Crystal & Space group & Case & measured & Method & Remark & Result \\
\hline
ordered Ge0.75Si0.25O2 & Cmmm & In_Si center, 1 in every 4 substituted & - & PET-OMat-S (machine-learned potential) & - & ΔE_sub 5.41 eV \\
gallium(III) sulfide (Ga2S3) & R-3 & (11-20) surface, t_film = 12.4 Å & - & PBE & doubtful: the cells may differ in a second way, such as a distortion that only some of them made, so their differences needn't come from the stated change & E_surf -0.29 J/m² \\
trigonal cesium antimony chloride & P321 & O_i⁰ center, supercell size: 28 atoms, reference: pure elements & - & PBE & doubtful & formation energy E_f 0.52 eV \\
YInScAlN4 & Cm & - & - & PBE & - & Hill shear modulus 44.30 GPa; Young's modulus (Voigt–Reuss–Hill average) 119.4 GPa; ω_max(Γ) of the simulation cell 633.2 cm-1; Hill-averaged Poisson ratio 0.348; aggregate compressional wave velocity VP 6.381 km/s; transverse sound velocity vt of the polycrystalline aggregate 3.082 km/s \\
α-cristobalite silica & P41212 & Ga_Si center, 1 in every 8 substituted & - & MACE-MPA-0 (machine-learned potential) & - & ΔE_sub 4.67 eV \\
ordered W0.5Mo0.5(110) surface & Cmme & t_film = 6.4 Å & - & PBEsol & - & mean NN distance 2.597 angstrom; distance between the top and bottom atomic planes of the slab 4.842 angstrom; smallest interatomic separation 2.554 angstrom \\
CoNi3Si8 & Pmmm & As_Si center (next to 4 Ni), 1 in every 16 substituted & - & PBE & doubtful: it includes the strain energy of another functional's geometry & ΔE_sub 0.90 eV \\
NbReSi4(100) surface & C2/m & t_film = 11.9 Å & - & PBE & - & E_surf 1.94 J/m² \\
PbBi(110) surface & P4/mmm & t_film = 10.0 Å & - & PBE & - & electron work function 3.68 eV \\
alpha-germanium telluride & - & Ge_i⁰ center, cell size N_atoms = 32 & - & PBEsol & - & theoretical electronic gap between occupied and empty levels 0.000 eV \\
Mg3H2Cl4 & I4/mmm & - & - & PET-OMat-S (machine-learned potential) & - & K0 25 GPa \\
C54 titanium digermanide & Fddd & - & volume = 15.97 Å³/atom (diffraction) & r2SCAN & - & volume per atom 15.8 A^3/atom \\
ordered Sn0.5Ge0.25Si0.25 & R3m & - & - & LDA & doubtful: it includes the strain energy of another functional's geometry & formation energy 0.11 eV atom⁻¹ \\
NiFe(001) surface & Cccm & t_film = 6.2 Å & - & CHGNet 0.3.0 (machine-learned potential) & - & E_surf 1.63 J/m² \\
HfSn3Te2S6 & - & isolated sheet & - & r2SCAN & - & N(E) within ~0.4 eV of EF 0.136 states/eV per atom \\
zinc blende Si0.5Ge0.5(110) surface & - & 9.9 Å thick hydrogen-passivated film & - & PBE & - & electron affinity χ 3.44 eV \\
Ir2Cu(101) surface & I4/mcm & t_film = 3.5 Å & - & PBE & - & theoretical bandgap 0.00 eV \\
ordered Mg0.5Zn0.5Te & P3m1 & - & - & HSE06@PBE & - & theoretical bandgap 2.14 eV \\
MgCd2Zn3O6(100) surface & C2 & t_film = 5.1 Å & - & PBE & - & E_surf 0.81 J/m² \\
niobium (Nb) & - & (110) surface, t_film = 9.4 Å & - & PBE & - & N(E) within ~0.2 eV of EF 1.351 states/eV per atom \\
fluorite-type CoSi2 & Fm-3m & (111) surface, 18.4 Å film & - & RPBE & - & theoretical bandgap 0.00 eV \\
Sn3Si2CGe4(100) surface & Imm2 & t_film = 6.0 Å & - & PBEsol & - & mean NN distance 2.278 angstrom; distance between the top and bottom atomic planes of the slab 5.044 angstrom; smallest interatomic separation 1.783 angstrom \\
nickel(II) oxide (NiO) & Fm-3m & Al_Ni center, 25% Al-doped & - & PBE & not the ground state; doubtful & net spin magnetisation per cell 5.059 Bohr magnetons; maximum site-projected spin moment 1.416 Bohr magnetons \\
Ge3Si3N8 & R3 & C substituting for N (next to 3 Si), 1 in 16 & - & PBEsol & - & a 9.465 angstrom; cell length c 5.717 angstrom; mean dopant-site bond length (CN = 3) 1.865 angstrom; per-atom volume change ΔV/V0 1.157 % \\